Calculated properties

| Crystal | Symmetry | System | Functional | Remark | Result | measured |
|---|---|---|---|---|---|---|
| Cu2ScGaO4 | P-3m1 | at 3 GPa | DFT (PBEsol) | - | computed smallest direct gap 1.648 eV | - |
| Co3NiSi4 | R3 | - | GFN1-xTB (tight binding) | - | cell volume per atom 11.7 Å^3/atom | - |
| Z-phase NbCrN | - | (001) in-plane biaxial strain of -1.5%, no out-of-plane cell relaxation | DFT (PBE) | without LO-TO splitting | top zone-centre optical mode 597 cm^-1 | - |
| Ti3AlC2 | P63/mmc | biaxial ε_∥ = -2%, (0001) plane | DFT (r2SCAN) | doubtful: the average over energy may be far from the value at the Fermi level itself, and can even change the other way | density of states within about 0.4 eV of the Fermi energy 0.309 states/eV per atom | - |
| InGa2Sb3 | P3m1 | - | DFT (PBEsol) | doubtful | G_VRH 22.98 GPa; Hill-averaged Young's modulus 59.39 GPa; elastic stiffness constant C11 78.06 GPa; elastic stiffness constant C12 36.12 GPa; elastic stiffness constant C13 26.62 GPa; elastic stiffness constant C33 94.19 GPa | - |
| zinc-blende HgSe | - | - | Stillinger-Weber (force field) | - | cell volume per atom 28.1 Å^3/atom | volume 28.15 Å³/atom (diffraction) |
| AlB4P5 | Fmm2 | - | PBE+D3(BJ) | - | cell volume per atom 17.1 Å^3/atom | - |
| ZrSnSe2Te2 | P2/m | in the unit cell of ZrPtSe2Te2 | DFT (PBEsol) | - | density of states within about 0.2 eV of the Fermi energy 0.407 states/eV per atom | - |
| Nb4FeSi | P4/mcc | - | DFT (PBE) | - | enthalpy of formation -0.30 eV per atom | - |
| SbAlO3 | P4mm | at 2 GPa | rev-vdW-DF2 | - | orientationally averaged effective hole mass (harmonic average) 0.434 m₀ | - |
| InBN2 | P3m1 | - | WC | - | orientationally averaged effective hole mass (harmonic average) 0.379 m₀ | - |
| elpasolite Cs2LiLaCl6 | Fm-3m | - | DFT (r2SCAN) | - | cell volume per atom 30.9 Å^3/atom | - |
| InTe-II | - | at 3 GPa | DFT (PBE) | - | cell length a 6.154 angstrom; crystallographic density D_x 6.910 g/cm^3; mean distance to the closest neighbouring atom 3.077 angstrom; shortest In nearest-neighbour distance 3.077 angstrom; maximum first-shell bond length around indium 3.077 angstrom; volumetric strain -6.229 % | InTe (Fm-3m) at ambient pressure: a = 6.177 Å (298 K); InTe (tetragonal, I4/mcm) at ambient pressure: density 6.29 g/cm³ |
| antifluorite Li2Se | - | - | DFT (PBEsol) | - | orientationally averaged effective hole mass (harmonic average) 0.559 m₀ | - |
| NiPt3Si4 | Pm | biaxial ε_∥ = +1.2%, (001) plane | DFT (PBE) | - | computed band gap 0.00 eV | - |
| Sc3HfRu8 | R3m | - | PET-OMat-S (machine-learned potential) | - | cell volume per atom 16.4 Å^3/atom | - |
| BaSrZr2O6 | P4/mmm | biaxial ε_∥ = -1.5%, (001) plane | SevenNet-0 (machine-learned potential) | - | ΔE vs. the undeformed cell 7.478 meV per atom; average in-plane normal stress (+ tensile, − compressive) -5.452 GPa | - |
| NbSi3C4 | P3m1 | - | PET-OMAD-S (machine-learned potential) | - | cell volume per atom 11.3 Å^3/atom | - |
| FeSi-type RuSi | P213 | biaxial ε_∥ = +1%, (001) plane | hybrid DFT (HSE06) | doubtful: the step to a band edge, which was taken from another method's bands, may not hold here | computed smallest direct gap 0.737 eV | unstrained RuSi (P213): band gap 0.26 eV (electrical transport) |
| TaTiCSn | Pmm2 | at 10 GPa | DFT (PBE) | - | density of states within about 0.2 eV of the Fermi energy 0.526 states/eV per atom; average electron speed at the Fermi level 3.705 10⁵ m/s | - |
| CoMnAs2 | Pmn21 | - | DFT (PBE) | - | cell length a 3.452 angstrom; b 5.376 angstrom; unit-cell parameter c 5.967 angstrom; crystallographic density D_x 7.910 g/cm^3; mean distance to the closest neighbouring atom 2.342 angstrom; shortest Co nearest-neighbour distance 2.349 angstrom | - |
| Pt2NiCuAl5 | P3m1 | +0.75% uniaxial deformation along [0001] | DFT (PBEsol) | - | cell volume per atom 16.2 Å^3/atom | - |
| WMoO6 | P4mm | - | DFT (PBE) | doubtful: the gap is so narrow that the bands may be inverted | orientationally averaged effective hole mass (harmonic average) 1.675 m₀ | - |
| B2 CoFe | - | - | DFT (PBEsol) | - | cell volume per atom 11.1 Å^3/atom | volume 11.66 Å³/atom (diffraction) |
| ScIn2GaO6 | R3 | - | DFT (PBEsol) | - | cell length a 5.347 angstrom; unit-cell parameter c 14.17 angstrom; crystallographic density D_x 6.250 g/cm^3; mean distance to the closest neighbouring atom 2.043 angstrom; shortest Sc nearest-neighbour distance 2.079 angstrom; maximum first-shell bond length around scandium 2.177 angstrom | - |
| HfWN2 | Imm2 | - | DFT (r2SCAN) | - | density of states within about 0.2 eV of the Fermi energy 0.252 states/eV per atom | - |
| CdI2-type HfSe2 | - | biaxial ε_∥ = +1.6%, (0001) plane | PBE+D3(BJ) | without LO-TO splitting | top zone-centre optical mode 211 cm^-1 | - |
| MgZnO2 | Pmc21 | -0.8% uniaxial deformation along [100] | DFT (PBEsol) | - | average electron effective mass 0.27 m₀ | - |
| Fe3Au | Pm-3m | - | DFT (PBEsol) | - | elastic stiffness constant C11 236.1 GPa; elastic stiffness constant C12 161.2 GPa; elastic stiffness constant C44 113.3 GPa; isotropic Poisson ratio (VRH) 0.327; speed of sound (longitudinal, polycrystalline) 4.880 km/s; shear sound speed (polycrystalline) 2.474 km/s | - |
| AuNi9In2 | Cmmm | at 6 GPa | SevenNet-l3i5 (machine-learned potential) | - | cell volume per atom 12.4 Å^3/atom | - |
| Zn4S3Se | Pm | - | GLLB-SC | - | computed band gap 3.20 eV | - |
| Sc2BiFeO6 | Cm | biaxial ε_∥ = -1%, (001) plane | DFT (PBE) | - | net magnetization 0.50 μB/atom | - |